1. tetragonal HgCr2O4 in I4_1/amd, -2% biaxial strain in the (100) plane: PET-OMat-S (machine-learned potential) V/N 12.1 Å³ per atom [observed: unstrained HgCr2O4 (Fd-3m): volume 11.53 Å³/atom (293 K, diffraction)]
2. SbS2H in R3m: r²SCAN calculated band-gap energy 0.00 eV
3. cubic ZrIrCuAl in P-43m: HSE06 calculated band-gap energy 0.00 eV
4. orthorhombic TaSi in Cmmm: PBEsol average DOS within approximately ±0.2 eV of the Fermi level 0.408 states/eV per atom, ⟨v_F⟩ 8.387 10⁵ m/s